compound  space group  case  theory  remark  result  measured
GeC (germanium carbide)  R-3m, #166  -0.5% isotropic strain within the (0001) plane  PET-OMat-S (machine-learned potential)  -  ΔE vs. the undeformed cell 0.853 meV per atom; mean in-plane stress (negative in compression) -2.222 GPa  -
Au4 In1 La1  F-43m, #216  -  DFT (PBEsol)  -  calculated band-gap energy 0.00 eV  -
Ca1 Cu1 N1 P1  P4/nmm, #129  -  HSE03  without LO-TO splitting  highest optical phonon frequency at Γ 989 cm^-1  -
Al1 O1 Sc3  Pmmm, #47  -  optB88-vdW  -  calculated band-gap energy 0.00 eV  -
ClF3 (chlorine trifluoride)  Cmc21, #36  -  MACE-MPA-0+D3(BJ) (machine-learned potential)  doubtful: it relaxed to a cell whose proportions differ from the given one's by over 8%  volume 16.3 Å^3/atom  ClF3 (P21/c): volume = 16.09 Å³/atom (diffraction)
Mo2 O8 W1  P-3m1, #164  -3% isotropic strain within the (0001) plane  r2SCAN+rVV10  -  ε⊥ (normal to the (0001) plane) 5.463 %  -
Fe1 Ru3  C2/m, #12  -  MACE-MPA-0 (machine-learned potential)  not the ground state  bulk modulus 245 GPa  -
MoGe2C3  P3m1  on the lattice of MoSi2C3  r2SCAN meta-GGA  -  average nearest-neighbor distance ⟨dNN⟩ 1.921 angstrom; mean Ge-site bond distance (CN = 4) 1.910 angstrom  -
CaWO4  P2/c  -  r2SCAN meta-GGA  -  min. optical phonon freq. at Γ (imag. as negative) 80.43 cm^-1  -
Ba1 Lu4 O8 Pb1  Amm2, #38  -  DFT (PBEsol)  -  mh* (harmonic average over directions) 2.095 m_e; GH 43.74 GPa; Young's modulus E in the Hill approximation 117.8 GPa; max. Γ phonon freq. (computed cell) 574.5 cm^-1; isotropic Poisson ratio (VRH) 0.347; vL (polycrystal) 4.410 km/s  -
Au4 Ca1 In1 Zn1  I-4m2, #119  -  DFT (PBEsol)  -  bulk modulus 106 GPa  -
ordered Si0.25Ge0.75SSe  P1, #1  -  HSE06+D3(BJ)  -  formation energy per atom -0.46 eV atom⁻¹  -
ordered Nb0.5Ta0.5Mo2  Cmmm, #65  -  HSE06 hybrid DFT  -  electronic DOS in a window of about ±0.2 eV centered on the Fermi energy 0.343 states/eV per atom; GH 120.8 GPa; Young's modulus E in the Hill approximation 313.5 GPa; isotropic Poisson ratio (VRH) 0.298; vL (polycrystal) 6.101 km/s; transverse sound velocity vt of the polycrystalline aggregate 3.272 km/s  -
B1 La1 S3  C2/m, #12  -  GW (G₀W₀@HSE06)  -  calculated band-gap energy 3.33 eV  B1 La1 S3 (Pna21): band gap = 2.9 eV (powder, diffuse reflectance)
Cd1 K1 Na1 Te2  I-4m2, #119  -  r2SCAN meta-GGA  -  cell length a 4.705 angstrom; lattice parameter c 15.37 angstrom; density ρ 4.193 g/cm^3; average nearest-neighbor distance ⟨dNN⟩ 3.145 angstrom; avg. distance from K to its 8 NNs 3.912 angstrom  -
Bi1 O4 Rb2 Sb1  C2, #5  -1.5% uniaxial strain parallel to [100]  vdW-DF-cx  doubtful: it relaxed to a cell whose proportions differ from the given one's by over 8%  ΔE vs. the undeformed cell 0.583 meV per atom; uniaxial stress (+ tensile, − compressive) -0.645 GPa  -
Cd3 Se2 Te4 Zn3  Cm, #8  -  Stillinger-Weber (force field)  without LO-TO splitting  highest optical phonon frequency at Γ 297 cm^-1  -
Hf1 Ni1 Si4  R-3m, #166  -  r2SCAN+rVV10  doubtful: the average over energy may be far from the value at the Fermi level itself, and can even change the other way  electronic DOS in a window of about ±0.2 eV centered on the Fermi energy 0.310 states/eV per atom  -
Hf1 S10 Sn4  C2/m, #12  -  rVV10  -  calculated direct gap Eg,dir 0.689 eV  -
As1 Pd1 Sb1  Pmn21, #31  +1.6% isotropic strain within the (001) plane  HISS  without LO-TO splitting  highest optical phonon frequency at Γ 238 cm^-1  -
Hg2Zn4Se3Te3  P3m1  -  HSE06 hybrid DFT  -  calculated band-gap energy 0.26 eV  -
ordered Ge0.7Si0.3  R3m, #160  +0.8% isotropic strain within the (11-20) plane  Tersoff (force field)  -  volume 22.1 Å^3/atom  -
KAsF6 (potassium hexafluoroarsenate)  R-3, #148  -  r2SCAN meta-GGA  -  min. optical phonon freq. at Γ (imag. as negative) 56.99 cm^-1  -
Au3 K1 Na2 P2  R-3m, #166  -  rev-vdW-DF2  doubtful: the gap is so narrow that the bands may be inverted  CBM effective mass 0.22 m_e  -